Simulation summary

PBEsol predicts that GdRu2Si2 (space group I4/mmm) has a net magnetic moment μ of 1.4 μ_B/atom. When it is measured, the saturation moment per atom is 1.4 μB (ThCr2Si2-type tetragonal, forced ferromagnetic, single crystal, 5 K, magnetization).

r²SCAN+rVV10 predicts that bismuth manganite (space group Pm3̄m, no. 221) has a net magnetic moment μ of 0.8 μ_B/atom. In experiments on BiMnO3 (phase not stated), the saturation moment per atom is 0.72 μB (polycrystal, bulk).

PBE predicts that MgMn6Ga3As3 (space group P-6m2) (+1.6% biaxial strain in the (0001) plane) has a net magnetic moment μ of 1.0 μ_B/atom.

LDA gives Co₃Pt₃Ni₂ (space group Pmm2, no. 25) a net magnetic moment μ of 0.9 μ_B/atom.

PBE predicts that LiErSe₂ (space group R3̄m, no. 166) ((0001) in-plane biaxial strain of +2.4%, no out-of-plane cell relaxation) has a net magnetic moment μ of 0.7 μ_B/atom.

r²SCAN predicts that OsCrO₄ (space group C2/m, no. 12) has a net magnetic moment μ of 0.3 μ_B/atom.

r²SCAN predicts that BaFeV₂O₇ (space group Pmn2₁, no. 31) has a net magnetic moment μ of 0.5 μ_B/atom.

LAK predicts that KCuVN₂ (space group P4̄m2, no. 115) has a net magnetic moment μ of 0.2 μ_B/atom.

HSE03 gives PVO4 (space group Cmmm) (+2.4% biaxial strain in the (001) plane) a net magnetic moment μ of 0.0 μ_B/atom.

WC gives fcc nickel (remark: doubtful) a net magnetic moment μ of 0.6 μ_B/atom. When it is measured, the saturation moment per atom is 0.61 μB (fcc).

PBEsol gives Zr2VN3 (space group C2/m) (-1% biaxial strain in the (001) plane) a net magnetic moment μ of 0.0 μ_B/atom.

HSE06 predicts that SnCu₃O₄ (space group P2/m, no. 10) (under 1.5 GPa pressure) has a net magnetic moment μ of 0.1 μ_B/atom.

PBE+U gives Mg₂Gd₃Tl₂ (space group P6₃/mmc, no. 194) a net magnetic moment μ of 0.0 μ_B/atom.

PBE gives CoAg (space group P6̄m2, no. 187) a net magnetic moment μ of 0.8 μ_B/atom.

WC predicts that Re₂Co₄TlGa (space group R3̄m, no. 166) (remark: not the ground state) has a net magnetic moment μ of 0.4 μ_B/atom.

WC predicts that Fe2Co2N (space group P4/mmm) (-3.6% biaxial strain in the (001) plane) has a net magnetic moment μ of 1.4 μ_B/atom.